{"compound": "PbCuO2", "space_group": "P4/nmm", "system": "+0.8% biaxial strain in the (001) plane", "method": "rev-vdW-DF2", "mean density of states in a window of roughly ±0.2 eV centred on EF [states/eV per atom]": 0.263, "elastic strain energy [meV atom⁻¹]": 1.342, "average in-plane stress (tensile positive) [GPa]": 1.843}
{"compound": "Lu3Fe6Ni2Ga", "space_group": "P63/mmc", "method": "PBE", "theoretical lowest unoccupied minus highest occupied band energy on the Brillouin-zone sampling grid (can exceed the band gap, 0 if smaller than 0.1 eV) [eV]": 0.00}
{"compound": "SrCaTiSnO6", "space_group": "P4mm", "method": "PBEsol", "remark": "doubtful", "electron effective mass [m_e]": 0.65}
{"compound": "Ge₂Si₅", "space_group": "Cm", "system": "at a pressure of 2 GPa", "method": "PBEsol", "lattice parameter along the a axis [Å]": 16.83, "b lattice parameter [Å]": 3.872, "cell length c [Å]": 9.457, "volumetric mass density [g/cm³]": 3.320, "average nearest-neighbour interatomic distance [Å]": 2.349, "shortest bond length from Si to its first coordination sphere [Å]": 2.331}
{"compound": "SnWO₅", "space_group": "Pm", "system": "uniaxially strained by +3.6% along [001]", "method": "PET-OMat-S (machine-learned potential)", "mean atomic volume [Å^3/atom]": 14.6}
{"compound": "CsCl-type NdCd", "system": "biaxially strained by +1% in the (110) plane", "method": "PBE", "mean density of states in a window of roughly ±0.2 eV centred on EF [states/eV per atom]": 1.793, "average electron speed at the Fermi level [10⁵ m/s]": 2.217, "spin polarization near the Fermi level [%]": 68.37, "max. atomic spin moment ms [μ_B]": 3.797}
{"compound": "ordered Hf₀.₅Zr₀.₅N", "space_group": "P6̄m2", "system": "(0001) in-plane biaxial strain of +3%, no out-of-plane cell relaxation", "method": "PBEsol", "mean density of states in a window of roughly ±0.4 eV centred on EF [states/eV per atom]": 0.253}
{"compound": "Pd4Se3S5", "space_group": "R3", "system": "+3% biaxial strain in the (10-10) plane", "method": "r²SCAN", "cell length c [Å]": 10.74, "volumetric mass density [g/cm³]": 6.023, "average nearest-neighbour interatomic distance [Å]": 2.259, "shortest bond length from S to its first coordination sphere [Å]": 2.036, "d_max from S to its first coordination shell [Å]": 2.630, "relative change in the (101̄0) interplanar spacing [%]": -3.354}
{"compound": "AgCuAl", "space_group": "Imm2", "system": "uniaxially strained by +2% along [001]", "method": "MACE-MPA-0 (machine-learned potential)", "elastic strain energy [meV atom⁻¹]": 0.603, "uniaxial stress (+ tensile, − compressive) [GPa]": 0.631}
{"compound": "IrNiSi₄", "space_group": "P4/mmm", "method": "PBEsol", "remark": "without LO-TO splitting", "ω_max(Γ) [cm^-1]": 425}
{"compound": "BiSb (bismuth antimonide)", "space_group": "R3m", "method": "LDA", "E_f [eV per atom]": -0.01}
{"compound": "SrSnNb₂O₆", "space_group": "P4/mmm", "method": "LDA", "E_f [eV per atom]": -2.78}
{"compound": "GaIn₂As₃", "space_group": "Cmcm", "system": "at a pressure of 4 GPa", "method": "PBEsol", "lattice parameter along the a axis [Å]": 4.035, "b lattice parameter [Å]": 25.43, "cell length c [Å]": 5.491, "volumetric mass density [g/cm³]": 6.178, "average nearest-neighbour interatomic distance [Å]": 2.550, "shortest bond length from In to its first coordination sphere [Å]": 2.650}
{"compound": "Al5NP3As", "space_group": "Imm2", "method": "PBEsol", "theoretical band-gap energy [eV]": 1.18}
{"compound": "CuInO₂ (copper indium oxide)", "space_group": "Cmc2₁", "system": "at a pressure of 2.5 GPa", "method": "PBEsol", "volumetric mass density [g/cm³]": 6.830, "average nearest-neighbour interatomic distance [Å]": 2.016, "average In-site bond length (4 nearest neighbors) [Å]": 2.112}
{"compound": "Li₁₂Bi₄SO₁₁", "space_group": "Amm2", "method": "PBEsol", "E_f [eV per atom]": -1.47}
{"compound": "ZrSiO₄ (zirconium silicate)", "space_group": "P4̄2₁m", "method": "rigid-ion Morse (force field)", "mean atomic volume [Å^3/atom]": 10.5, "experimental value": "ZrSiO4 (I41/amd): volume = 10.88 Å³/atom (diffraction)"}
{"compound": "α-CsSb", "space_group": "P212121", "method": "revTPSS", "theoretical band-gap energy [eV]": 0.70, "experimental value": "band gap = 0.8 eV"}
{"compound": "BaMgOS", "space_group": "R3m", "method": "revTPSS", "electron effective mass [m_e]": 0.31}
{"compound": "Sr₂AlNbO₆ (strontium aluminum niobate)", "space_group": "P4/mmm", "method": "MACE-MPA-0 (machine-learned potential)", "lowest zone-centre optic mode frequency (negative when imaginary) [cm^-1]": 55.91}
{"compound": "α-Bi₂SeO₅", "system": "uniaxially strained by +0.5% along [001]", "method": "PBE+D3(BJ)", "electron effective mass [m_e]": 0.63}
{"compound": "fluorite-type cobalt disilicide", "system": "biaxially strained by -0.75% in the (111) plane", "method": "GFN1-xTB (tight binding)", "lowest zone-centre optic mode frequency (negative when imaginary) [cm^-1]": 311.8}
{"compound": "LiNiF₄", "space_group": "Cmmm", "method": "r²SCAN", "max. atomic spin moment ms [μ_B]": 0.900}
{"compound": "Ag₇In₃", "space_group": "P3m1", "system": "uniaxially strained by -1.6% along [0001]", "method": "PBE", "remark": "doubtful: the k-mesh, or the interpolation on it, may be too coarse", "elastic strain energy [meV atom⁻¹]": 1.414, "uniaxial stress (+ tensile, − compressive) [GPa]": -0.952}